Crystal, Space group, Case, Method, Remark, Calculated minimum direct band gap [eV], lab value
WN2, P-6m2, uniaxially strained by +1% along [1-100], DFT (r2SCAN), -, 1.600, -
ordered Ga0.75Al0.25P0.5As0.5, Pmm2, uniaxially strained by -1% along [001], HSE06@PBE, -, 1.864, -
InGaAlAs3, P3m1, uniaxially strained by -0.75% along [11-20], PBEsol0, -, 1.219, -
SrI2, Pnma, -, PBEsol+D3(BJ), -, 3.670, -
cubic perovskite CsHgF3, -, -, GW (G0W0 from PBE), -, 4.327, -
ordered Na0.5Li0.5Cl0.5I0.5, R3m, pressure: 2 GPa, DFT (r2SCAN), -, 4.040, -
BeZnO2, Pmn2_1, biaxially strained by -3% in the (001) plane, DFT-PBE, -, 2.299, -
ordered Al0.5Ga0.5P0.75As0.25, Pm, uniaxially strained by +1.6% along [100], HSE06@PBE, -, 2.152, -
t-HfO2, -, -, GW (G0W0 from PBE), -, 6.386, "HfO2 (monoclinic, P21/c): smallest direct gap = 5.61 eV (powder, 300 K, diffuse reflectance)"
ordered Sn0.5Ge0.5O, Cm, -, hybrid DFT (HSE06), -, 2.694, -
InGa3N4, P3m1, -2% uniaxial strain along [0001], mBJ, -, 1.939, "In0.25Ga0.75N (alloy, wurtzite, P63mc): band gap = 2.71 eV (film, spectroscopic ellipsometry)"
ordered Sn0.5Si0.5HfO4, Pm, -, WC, -, 2.518, -
3C-SiC, F-43m, biaxially strained by -3% in the (110) plane, PBE+D4, -, 4.208, "unstrained SiC (cubic, F-43m): smallest direct gap = 6.0 eV (300 K)"
GeSi2N4, P2_1/m, fixed SnSi2N4 cell, HSE06@PBE, -, 4.044, -
PbF2, Fm-3m, +2.4% biaxial strain in the (001) plane, WC+SOC, -, 4.259, "unstrained PbF2 (CaF2 type, Fm-3m): band gap = 5.0 eV (approximate)"
ordered Ge0.5Si2.5N4, I-4, uniaxially strained by -3% along [110], hybrid DFT (HSE06), -, 5.373, -
ordered Ge0.5Si0.5O2, Cmmm, uniaxially strained by +1% along [010], r2SCAN0, -, 6.313, -
ordered Sr0.5Ca1.5ZnN2, Amm2, biaxially strained by -0.75% in the (001) plane, HSE06@PBE, -, 1.799, -
HfSSe, C2/m, pressure: 6 GPa, hybrid DFT (HSE06), "doubtful: the step to a band edge, which was taken from another method's bands, may not hold here", 0.340, -
proustite Ag3AsS3, -, -, DFT (LDA), -, 1.357, smallest direct gap = 2.17 eV (optical absorption)
Na5LiS6, Amm2, -, HSE06@PBE, -, 2.690, -
KSn2Cl5, I4/mcm, pressure: 2 GPa, hybrid DFT (HSE06), -, 3.884, -
InGaAl2O6, P-3m1, -, GW (G0W0 from PBE), -, 4.705, -
SrAl2HfO6, R32, pressure: 4 GPa, rVV10, -, 3.849, -
HfSnO4, Cmmm, -, GW (G0W0 from PBE), -, 4.179, -
layered Li2MnO3, C2/m, +1.6% uniaxial strain along [010], PBE+U, -, 2.859, "unstrained Li2MnO3 (C2/m): band gap = 2.17 eV (powder, diffuse reflectance)"
Pb2AsNbO6, Amm2, fixed Pb2SbNbO6 cell, HSE06@PBE, -, 3.580, -
Al5BP6, P3m1, -, hybrid DFT (HSE06), -, 1.645, -
K3GaSe3, P2_1/c, -, HSE06@PBE, -, 3.041, -
cubic Rb2HfI6, -, -, PBE0@PBE, -, 3.986, -
Ga2AlSb3, P3m1, -, HSEsol, -, 0.838, -
BiSbSeTe2, Cm, "+3% (001) biaxial strain, out-of-plane dimension fixed", DFT (r2SCAN), -, 0.264, -